TaTi4C4 in I4/m
functional: HSE06
atomic volume: 11.3 Å3/atom

LiAg3TiSe4 in P-43m
functional: LDA+U
atomic volume: 23.5 Å3/atom

Ga3In2As4Sb in R3m
functional: GFN1-xTB (tight binding)
atomic volume: 25.9 Å3/atom

Sn2PbHgS3Se in Pm
functional: SOGGA
atomic volume: 23.8 Å3/atom

TaHf3C in Pm-3m
functional: HSE06
atomic volume: 18.2 Å3/atom

MgZn3S3Se in Cm
functional: PBEsol
atomic volume: 20.8 Å3/atom

AlIn3NAs3 in Cm
functional: PET-OMat-S (machine-learned potential)
atomic volume: 23.7 Å3/atom

In2AlBAs4 in Amm2, at 3 GPa
functional: PBEsol
atomic volume: 21.8 Å3/atom

As2S3 (diarsenic trisulfide) in Pnma
functional: r2SCAN+D3(BJ)
atomic volume: 21.9 Å3/atom
measured: As2S3 (P21/c): volume 23.38 Å³/atom (diffraction)

Cu3Au-type Ir3Nb, +1% uniaxial strain along [110]
functional: OFR2
atomic volume: 14.8 Å3/atom
measured: unstrained Ir3Nb (Pm-3m): volume 14.72 Å³/atom (diffraction)

Ru3TaSc2Si3 in Amm2
functional: PET-MAD-S 1.6 (machine-learned potential)
atomic volume: 15.1 Å3/atom

NiPtIrTa in I-4m2
functional: HSE06
atomic volume: 14.2 Å3/atom

Ga3InP3As in Amm2, -0.5% uniaxial strain along [001]
functional: r²SCAN
atomic volume: 22.2 Å3/atom

TaBiSrBaO6 in Cm
functional: LDA
atomic volume: 14.8 Å3/atom

AlCuZn in Ama2
functional: PET-MAD-S 1.6 (machine-learned potential)
remark: doubtful: it relaxed to a cell whose proportions differ from the given one's by over 8%
atomic volume: 13.4 Å3/atom

La2AgSi in Pmmm
functional: MACE-MPA-0 (machine-learned potential)
remark: doubtful: it relaxed to a cell whose proportions differ from the given one's by over 8%
atomic volume: 27.0 Å3/atom